Simulation summary

La$_{2}$YAl$_{3}$O$_{9}$ (No. 164); PBE; hole mass (harmonic mean over directions) 0.856 m_e
Au, V$_\text{Au}^{0}$ center, vs. pure elements, 27 atoms/cell; PBEsol; formation energy 0.5 eV; vs expt.: Au (Fm-3m): vacancy formation energy = 0.94 eV (monovacancy formation enthalpy, quenching)
(11-20) CsLuS$_{2}$ surface (No. 194), t$_{film}$ = 5.9 Å; PBEsol+D3 (remark: doubtful: it includes the strain energy of another functional's geometry); surface energy 0.9 J/m²
Ag, film, in (111) orientation,, approx. thickness 9 Å, Fe instead of the outermost Ag; PBEsol; density of states within about 0.2 eV of the Fermi level 1.345 states/eV per atom; spin polarisation near the Fermi level -76.08 %; largest spin moment on one atom 2.945 μB
(11-20) CdPb surface (No. 166), t$_{film}$ = 10.1 Å; LDA; computed band gap 0.0 eV
InN (F-43m), Fe substituting for In, 1 in 16; PBEsol; net spin moment of the cell 4.926 μB; largest spin moment on one atom 3.366 μB
Sb2Se2Te (R3m), sheet, 1 layer; HSE06@PBE (remark: doubtful); electron affinity 4.0 eV
(0001) corundum-type In$_{2}$O$_{3}$ surface, t$_{film}$ = 12.3 Å; PBE; electron affinity 5.0 eV; vs expt.: In2O3 (Ia-3): electron affinity = 4.5 eV
(10-10) PdTe$_{2}$ surface (No. 164), t$_{film}$ = 10.6 Å; CHGNet 0.3.0 (machine-learned potential); surface energy 0.2 J/m²
CsRbMg2Cl6 (P-6m2); PBE+D3(BJ); formation energy -2.1 eV per atom
L12 MnZn3 (Pm-3m), (111) surface, 8.8 Å film; PBE (remark: not the ground state); density of states within about 0.2 eV of the Fermi level 0.569 states/eV per atom; largest spin moment on one atom 3.622 μB
SnSi$_{5}$Ge$_{6}$ (No. 156), V$_\text{Ge}^{0}$ center (site 1 of 6), simulation box of 36 atoms; PBEsol (remark: doubtful: the moment doesn't fit the electron count, so bands are partly filled on this k-mesh); net spin moment of the cell 0.726 μB; largest spin moment on one atom 0.068 μB
Si3C2Ge (I-4m2), P substituting for Ge, 1 in 5; LDA; substitution energy -0.8 eV
(110) zircon-type LuPO$_{4}$ surface (No. 141), t$_{film}$ = 9.6 Å; PET-OMat-S (machine-learned potential); surface energy 0.9 J/m²
orthorhombic InS (Pnnm); PBEsol; lattice constant a 4.384 Å; lattice constant b 10.68 Å; lattice constant c 3.949 Å; vs expt.: a = 4.443, b = 10.642, c = 3.94 Å (diffraction, on the paper's own axes)
L12 CoPd$_{3}$; r²SCAN+rVV10 (remark: doubtful); mean Fermi velocity 2.222 10⁵ m/s
MgSnSSe (R3m), (11-20) surface, 3.9 Å film; PBE; computed smallest direct gap 2.490 eV
CaH$_{2}$O$_{2}$ (No. 164); optB86b-vdW (remark: doubtful: it includes the strain energy of another functional's geometry); formation energy -2.0 eV per atom; vs expt.: formation enthalpy = -235.5 kcal/mol (CdI2 type, 298 K)
(11-20) hexagonal ZnTe surface (No. 186), t$_{film}$ = 6.5 Å; HSE06@PBE; computed smallest direct gap 2.945 eV; vs expt.: ZnTe (P63mc): optical gap = 3.13 eV (nanostructure, 1.5 nm, (11-20) face, UV-Vis absorption)
Sn$_{2}$GeSi$_{5}$ (No. 160), Si$_\text{Ge}^{0}$ center, vs. pure elements, 32 atoms/cell; r²SCAN; formation energy 0.1 eV
alpha-MoB$_{2}$, C$_\text{B}$ center, sublattice concentration 1/16; optB88-vdW; density of states within about 0.4 eV of the Fermi level 0.473 states/eV per atom
InAlSbAs (No. 156), V$_\text{In}^{0}$ center (next to 4 Sb), simulation box of 36 atoms; PBEsol (remark: doubtful); net spin moment of the cell 0.110 μB; largest spin moment on one atom 0.010 μB
(11-20) TaNbN$_{2}$ surface (No. 187), t$_{film}$ = 8.9 Å; PBEsol; work function 3.9 eV
thortveitite-type Mg2As2O7 (C2/m), (110) surface, 5.1 Å film; PET-OMat-S (machine-learned potential); surface energy 0.6 J/m²
Mn2P (P-62m); PBEsol; lattice constant a 5.998 Å; lattice constant c 3.216 Å; vs expt.: a = 6.09 Å (Fe2P type (C22), X-ray diffraction)
ZrWC$_{2}$, film, in (11-20) orientation,, ~9 Å thick, indexed on the ordered crystal's axes, outermost W replaced by Nb; PBEsol; mean distance to the nearest neighbour 2.155 Å; height between the outermost atoms 7.928 Å; distance from a replaced site to the nearest atom of the rest of the film 2.086 Å
PtSnSe (P213); PBE; lattice constant a 6.362 Å; density 10.13 g/cm³; mean distance to the nearest neighbour 2.635 Å; shortest distance between two atoms 2.619 Å
Ga2AlPAs2 (Imm2), (010) surface, 6.0 Å film; HSE06@PBE; computed band gap 1.1 eV
AuBr, I$_\text{Br}$ center in a sheet, sublattice concentration 1/18; PBEsol (remark: doubtful); electron affinity 3.2 eV
ZnSiN$_{2}$ (No. 160), V$_\text{N}^{0}$ center (next to 3 Si and 1 Zn), 28-atom supercell, -1.2% in-plane biaxial strain, (0001)-oriented in the ordered crystal's frame; r²SCAN; net spin moment of the cell 1 μB; largest spin moment on one atom 0.110 μB
RhCuAl$_{4}$ (No. 97); PET-MAD-S 1.6 (machine-learned potential); elastic constant C44 20.72 GPa
(100) BiCuSeO surface (No. 129), t$_{film}$ = 7.9 Å; r²SCAN; ionization energy 4.4 eV